With PW91, we obtain for tetragonal Sn$_{7}$Ir$_{5}$ [I4mm, tetragonal] (remark: doubtful) a density of states within about 0.4 eV of the Fermi level of 0.374 states/eV per atom. With DFT-r2SCAN, we obtain for monoclinic NiPdRu$_{6}$Si$_{4}$ [Pm, monoclinic] a density of states within about 0.4 eV of the Fermi level of 0.751 states/eV per atom. Calculations on monoclinic Ga$_{2}$PbSnP$_{2}$As$_{2}$ [Cm, monoclinic] with DFT-r2SCAN yield a density of states within about 0.4 eV of the Fermi level of 0.303 states/eV per atom. With r2SCAN+rVV10, we obtain for rhombohedral Ni$_{2}$Co$_{2}$WSi$_{7}$ [R3m, rhombohedral] a density of states within about 0.4 eV of the Fermi level of 0.299 states/eV per atom. With LAK, we obtain for rhombohedral Pt$_{2}$La$_{3}$ [R$\bar{3}$, rhombohedral] (on the lattice of La3Rh2) a density of states within about 0.4 eV of the Fermi level of 0.851 states/eV per atom. Calculations on Au10InBi [C2] (-1.5% biaxial strain in the (100) plane) with DFT-PBE yield a density of states within about 0.4 eV of the Fermi level of 0.289 states/eV per atom, an energy relative to the unstrained cell of 4.245 meV/atom and a mean in-plane stress, positive in tension of -2.446 GPa. With rVV10, we obtain for Ge2Si5C5 [Cm] a density of states within about 0.4 eV of the Fermi level of 0.140 states/eV per atom. Calculations on Pb3C2Ge [Cm] with rSCAN yield a density of states within about 0.4 eV of the Fermi level of 0.154 states/eV per atom. Calculations on trigonal Sb$_{2}$PCl [P3m1, trigonal] with DFT-PBEsol (remark: doubtful) yield a density of states within about 0.4 eV of the Fermi level of 0.355 states/eV per atom. With DFT-PBEsol, we obtain for Fe3O4 [F-43m] (remark: doubtful) a density of states within about 0.4 eV of the Fermi level of 0.774 states/eV per atom. Calculations on tetragonal ZnCd$_{3}$Pb$_{2}$Se$_{6}$ [P4/mmm, tetragonal] (at 0.5 GPa) with optB88-vdW yield a density of states within about 0.4 eV of the Fermi level of 0.197 states/eV per atom. With AM05, we obtain for Fe7Pt8Mn [Cmmm] a density of states within about 0.4 eV of the Fermi level of 0.812 states/eV per atom, a spin polarisation near the Fermi level of -27.09 % and a largest spin moment on one atom of 3.374 μB. Calculations on tetragonal CrN [I4/mmm, tetragonal] (+1% biaxial strain in the (001) plane) with DFT (LDA) (remark: doubtful) yield a density of states within about 0.4 eV of the Fermi level of 0.719 states/eV per atom. Calculations on trigonal Hf$_{3}$SiNb$_{2}$N$_{6}$ [P$\bar{3}$m1, trigonal] (+1.5% uniaxial strain along [11-20], other dimensions held) with DFT-PBEsol yield a density of states within about 0.4 eV of the Fermi level of 0.338 states/eV per atom, an energy relative to the unstrained cell of 2.833 meV/atom and a uniaxial stress, positive in tension of 5.678 GPa. Calculations on orthorhombic Rh$_{3}$Ir$_{3}$HfAs$_{4}$ [Amm2, orthorhombic] (+2% biaxial strain in the (100) plane) with DFT-r2SCAN yield a density of states within about 0.4 eV of the Fermi level of 0.483 states/eV per atom. With DFT-PBE, we obtain for Hf5Si3 [P63/mcm] a density of states within about 0.4 eV of the Fermi level of 0.456 states/eV per atom. Calculations on orthorhombic Mo$_{2}$WNbS$_{8}$ [Pmm2, orthorhombic] with r2SCAN+rVV10 yield a density of states within about 0.4 eV of the Fermi level of 0.274 states/eV per atom. With DFT-PBEsol, we obtain for hexagonal FeCa$_{3}$N$_{3}$ [P6$_{3}$/m, hexagonal] (+1% biaxial strain in the (0001) plane, other dimensions held) a density of states within about 0.4 eV of the Fermi level of 0.314 states/eV per atom, a largest spin moment on one atom of 1.711 μB, an energy relative to the unstrained cell of 1.651 meV/atom and a mean in-plane stress, positive in tension of 1.836 GPa. With DFT-PBEsol, we obtain for spinel Co2TiO4 [Fd-3m] a density of states within about 0.4 eV of the Fermi level of 0.684 states/eV per atom and a largest spin moment on one atom of 2.530 μB. Measurements on Co2TiO4 (alloy, Fd-3m) find an ordered moment of 2.11 μB (for Co, 1.6 K, neutron powder diffraction). Calculations on Ga5BAsSb5 [Pmm2] with DFT-PBEsol yield a density of states within about 0.4 eV of the Fermi level of 0.096 states/eV per atom. With DFT-PBE, we obtain for L12 ZnPt3 [Pm-3m] a density of states within about 0.4 eV of the Fermi level of 0.802 states/eV per atom. Calculations on orthorhombic Mo$_{3}$NbS$_{8}$ [Imm2, orthorhombic] (+0.8% biaxial strain in the (010) plane) with r2SCAN+D3(BJ) (remark: doubtful) yield a density of states within about 0.4 eV of the Fermi level of 0.225 states/eV per atom. Calculations on orthorhombic Sb [Cmce, orthorhombic] (at 2 GPa) with r2SCAN+rVV10 yield a density of states within about 0.4 eV of the Fermi level of 0.277 states/eV per atom. With DFT-PBEsol, we obtain for monoclinic Nb$_{2}$Ta$_{8}$B$_{5}$ [C2/m, monoclinic] (on the lattice of Ta8Nb2C5) a density of states within about 0.4 eV of the Fermi level of 0.573 states/eV per atom. Calculations on orthorhombic Ti$_{8}$CN$_{7}$ [Cmmm, orthorhombic] (+3% biaxial strain in the (001) plane, other dimensions held) with DFT-PBE yield a density of states within about 0.4 eV of the Fermi level of 0.439 states/eV per atom, an energy relative to the unstrained cell of 33.37 meV/atom and a mean in-plane stress, positive in tension of 17.17 GPa. Calculations on Au7Ag3Sn2Bi3 [P3m1] (at 6 GPa) with optB88-vdW yield a density of states within about 0.4 eV of the Fermi level of 0.335 states/eV per atom. Calculations on CuMnSb [I-4m2] (+2% biaxial strain in the (100) plane) with WC (remark: doubtful: the average over energy may be far from the value at the Fermi level itself, and can even change the other way) yield a density of states within about 0.4 eV of the Fermi level of 0.380 states/eV per atom. With DFT-PBE, we obtain for orthorhombic Ti$_{4}$NbZr$_{3}$Si$_{8}$ [Pmm2, orthorhombic] (-1.6% biaxial strain in the (001) plane) a density of states within about 0.4 eV of the Fermi level of 0.581 states/eV per atom, an energy relative to the unstrained cell of 6.131 meV/atom and a mean in-plane stress, positive in tension of -3.720 GPa. With DFT-PBE, we obtain for hexagonal Nb$_{5}$TaC$_{6}$ [P$\bar{6}$, hexagonal] (+2% biaxial strain in the (0001) plane) a density of states within about 0.4 eV of the Fermi level of 0.537 states/eV per atom. With PBE+D3(BJ), we obtain for trigonal Hf$_{2}$SSe$_{2}$Te [P3m1, trigonal] (P3m1 order with 20% unlike pairs) a density of states within about 0.4 eV of the Fermi level of 0.194 states/eV per atom. With GFN1-xTB (tight binding), we obtain for trigonal Mo$_{2}$Nb$_{2}$S$_{5}$Se$_{3}$ [P3m1, trigonal] (+2.4% biaxial strain in the (0001) plane) a density of states within about 0.4 eV of the Fermi level of 0.555 states/eV per atom. With DFT-PBEsol, we obtain for orthorhombic Ti$_{2}$WNbO$_{8}$ [Immm, orthorhombic] (+1.5% uniaxial strain along [100]) a density of states within about 0.4 eV of the Fermi level of 0.542 states/eV per atom, an energy relative to the unstrained cell of 1.933 meV/atom and a uniaxial stress, positive in tension of 4.035 GPa.